At the r²SCAN level, fluorite-type cobalt disilicide [#225] (ε_[111] = -2%, uniaxial) shows an a-axis length of 5.299 Å, a density ρ of 5.141 g/cm^3, an average nearest-neighbor distance of 2.278 Å, a minimum distance from Si to its nearest neighbors of 2.278 Å, a distance from Si to its farthest first-shell neighbor of 2.300 Å and an average transverse strain of 0.541 %. In the lab, unstrained CoSi2 (Fm-3m) shows a = 5.365 Å. In the lab, unstrained CoSi2 (cubic, Fm-3m) shows a density of 4.95 g/cm³.

According to HSE06+D3, HgGaTeI [P3m1] has an a-axis length of 4.148 Å, a c of 9.108 Å, a density ρ of 6.422 g/cm^3, an average nearest-neighbor distance of 2.669 Å and an average bond length from Te to its 3 closest atoms of 2.685 Å.

At the HSE06 level, Cd3SbBr3 [#6] shows an a-axis length of 7.529 Å, a b-axis lattice constant of 4.714 Å, a density ρ of 4.268 g/cm^3, an average nearest-neighbor distance of 2.707 Å, a β (conventional cell) of 94.28 deg and an average bond length from Br to its 2 closest atoms of 2.757 Å.

At the HSE06 level, WAlO4 [#12] (under biaxial strain of +0.5% in the (010) plane) shows an a-axis length of 9.142 Å, a b-axis lattice constant of 5.691 Å, a c of 4.575 Å, a density ρ of 7.676 g/cm^3, an average nearest-neighbor distance of 1.905 Å and a minimum distance from W to its nearest neighbors of 1.906 Å. As measured, WAlO4 (C2/m) has a = 9.069, b = 5.705, c = 4.541 Å (X-ray diffraction, on the paper's own axes). As measured, unstrained WAlO4 (C2/m) has a density of 7.69 g/cm³ (single crystal).

At the r²SCAN level, Pt2CuAl [P4/mmm] shows an a-axis length of 3.967 Å, a c of 3.495 Å, a density ρ of 14.51 g/cm^3 and an average nearest-neighbor distance of 2.643 Å.

According to HSE06, Rb4ClBr3 [Pm-3m] has an a-axis length of 6.905 Å, a density ρ of 3.112 g/cm^3, an average nearest-neighbor distance of 3.452 Å, a minimum distance from Cl to its nearest neighbors of 3.452 Å and a distance from Cl to its farthest first-shell neighbor of 3.452 Å.

At the r²SCAN level, Sr3Ag2Mg2P4 [#164] shows an a-axis length of 4.365 Å, a c of 15.57 Å, a density ρ of 4.208 g/cm^3, an average nearest-neighbor distance of 2.743 Å, a minimum distance from Sr to its nearest neighbors of 3.163 Å and a distance from Sr to its farthest first-shell neighbor of 3.671 Å.

At the PBEsol level, RbTaS3 [Amm2] shows an a-axis length of 4.760 Å, a b-axis lattice constant of 6.897 Å, a c of 7.007 Å, a density ρ of 5.235 g/cm^3, an average nearest-neighbor distance of 2.520 Å and an average bond length from Ta to its 4 closest atoms of 2.345 Å.

At the r²SCAN level, Bi4O7 [#2] shows an a-axis length of 6.766 Å, a b-axis lattice constant of 7.005 Å, a c of 7.817 Å, a density ρ of 9.158 g/cm^3, an average nearest-neighbor distance of 2.131 Å and a minimum distance from Bi to its nearest neighbors of 2.061 Å. In experiments on it, a = 6.725, b = 6.995, c = 7.796 Å (295 K, synchrotron and neutron powder diffraction, on the paper's own axes).

At the HSE06 level, Ca2SnO4 (dicalcium stannate) [#55] shows an a-axis length of 5.737 Å, a b-axis lattice constant of 9.741 Å, a c of 3.260 Å, a density ρ of 4.792 g/cm^3, an average nearest-neighbor distance of 2.149 Å and a minimum distance from Ca to its nearest neighbors of 2.351 Å. In the lab, Ca2SnO4 (Pbam) shows a = 5.754, b = 9.702, c = 3.266 Å (diffraction, on the paper's own axes).

According to r²SCAN, beta-gallium sesquioxide (external pressure of 10 GPa) has an a-axis length of 11.99 Å, a b-axis lattice constant of 3.004 Å, a c of 5.755 Å, a density ρ of 6.187 g/cm^3, an average nearest-neighbor distance of 1.843 Å and a minimum distance from Ga to its nearest neighbors of 1.819 Å. In experiments on Ga2O3 (monoclinic beta, C2/m), a = 12.219, b = 3.04, c = 5.805 Å (ceramic, powder XRD, on the paper's own axes). In experiments on Ga2O3 (β, C2/m) at ambient pressure, the density is 5.95 g/cm³.

At the r²SCAN level, Ba2Au2Sn [#71] (under biaxial strain of +3% in the (100) plane) shows an a-axis length of 4.708 Å, a b-axis lattice constant of 6.769 Å, a c of 9.889 Å, a density ρ of 8.295 g/cm^3, an average nearest-neighbor distance of 3.168 Å and a minimum distance from Ba to its nearest neighbors of 3.433 Å.